First-principles data

When Zn4Si2O7(OH)2·H2O (Imm2) is measured, the volume is 11.46 Å³/atom (70 K, diffraction). At the BEEF-vdW level, Zn4Si2O7(OH)2·H2O (Imm2) shows a cell volume per atom of 12.1 Å^3/atom.
According to PBE0, ErPdBi (F-43m) has a K_0 of 90 GPa.
At the BEEF-vdW level, defect chalcopyrite CdGa2S4 (I-4, tetragonal) shows a formation energy of -0.71 eV per atom.
As measured, TiCoSb (F-43m) has a Young's modulus of 196 GPa (sound velocities). At the B3LYP level, half-Heusler TiCoSb (F-43m) shows an aggregate shear modulus of 76.1 GPa, a polycrystalline elastic modulus E of 194 GPa, an isotropic Poisson's ratio of 0.276, a C11 of 267 GPa, a C12 of 84.0 GPa and a C13 of 84.0 GPa.
Experimentally, Ni3P (I-4) has a = 8.954, c = 4.386 Å (tI32). According to LAK, tetragonal Ni3P has an a of 8.977 angstrom and a c of 4.387 angstrom.
At the optB86b-vdW level, V2GeC (P6_3/mmc, hexagonal) shows a magnetic moment of 0.00 μB/atom.
As measured, Ta3N5 (Cmcm) has a volume of 12.73 Å³/atom (diffraction). At the OFR2 level, Ta3N5 (Cmcm) shows a cell volume per atom of 12.8 Å^3/atom.
Measurements on Sr2SnS3F2 (Pnma) find a = 5.936, b = 18.842, c = 5.949 Å (diffraction, on the paper's own axes). According to OFR2, Sr2SnS3F2 (Pnma) has an a of 5.909 angstrom, a unit-cell parameter b of 18.779 angstrom and a c of 5.901 angstrom.
In experiments on FeI2 (P-3m1), the formation enthalpy is -113 kJ/mol (298 K). At the revTPSS level, CdI2-type FeI2 shows a formation energy of -0.09 eV per atom.
At the DFT-PBEsol level, CuN3 (I4_1/a, tetragonal) (single point on the r2SCAN geometry) (remark: on the structure from r²SCAN, of the electrons alone, at long wavelengths) shows a refractive index of 2.45 and a Δn of 1.01.
In the lab, NaSb (P21/c) shows a band gap of 0.82 eV. At the HSE06, corrected for spin-orbit coupling level, NaSb (P21/c) shows a theoretical minimum direct band gap of 1.06 eV.
Experimentally, MgCr2O4 (Fd-3m) has an ordered moment of 2.63 μB (for Cr, 4.2 K). At the AM05 level, magnesiochromite (MgCr2O4) shows a spin magnetic moment of Cr of 2.30 Bohr magnetons.
At the DFT-PBE level, CdMoTeO6 (P-42_1m, tetragonal) shows a formation energy of -1.51 eV per atom.
In experiments on OsSb2 (Pnnm), the formation enthalpy is -0.0767 eV/atom (powder, high-temperature direct synthesis calorimetry). At the SCAN level, marcasite-type OsSb2 shows a formation energy of -0.04 eV per atom.
In experiments on SrGe2 (P-3m1), a = 4.104, c = 5.165 Å (experimental value quoted from Evers et al.). At the PBE0 level, EuGe2-type SrGe2 shows an a of 4.108 angstrom and a c of 5.203 angstrom.
Experimentally, CaO (Fm-3m) has a static permittivity of 11.1 (infrared dielectric response). At the DFT-PBEsol level, rock-salt CaO shows an ε(0) of 15.7.
Measurements on Hg2SO4 (P2/c) find a formation enthalpy of -175 kcal/mol (calorimetry). At the B3LYP level, Hg2SO4 (P2/c, monoclinic) shows a formation energy of -0.93 eV per atom.
At the r2SCAN, at 300 K with vibrations level, Ti2InC (P6_3/mmc, hexagonal) shows a cell volume per atom of 15.2 Å^3/atom.
In the lab, Co2B (I4/mcm) shows a saturation moment per atom of 0.507 μB (printed per 3d atom). According to DFT-PBEsol, Co2B (I4/mcm) has a magnetic moment of 0.61 μB/atom.
Measurements on ZrB12 (Fm-3m) find a C44 of 265 GPa (low-temperature measurement). According to PBE+D3, ZrB12 (Fm-3m, cubic) has a C33 of 450 GPa, a C44 of 264 GPa and a C66 of 264 GPa.
When CoSi2 (Fm-3m) is measured, a = 5.36 Å (fluorite, 298 K). At the MS2 level, fluorite-type CoSi2 (Fm-3m, cubic) shows an a of 5.320 angstrom.
In experiments on GeP (C2/m), the formation enthalpy is -21 kJ/mol (298.15 K). At the r2SCAN+D3 level, monoclinic GeP shows a formation energy of -0.02 eV per atom.
In experiments on AuSe (C2/m), the formation enthalpy is -1.9 kcal/mol (α, 298 K). At the DFT-PBEsol level, AuSe (C2/m) shows a formation energy of -0.06 eV per atom.
In the lab, MgNb2O6 (Pbcn) shows a static permittivity of 21 (ceramic, 298 K). According to revPBE, MgNb2O6 (Pbcn) has an ε(0) of 26.0.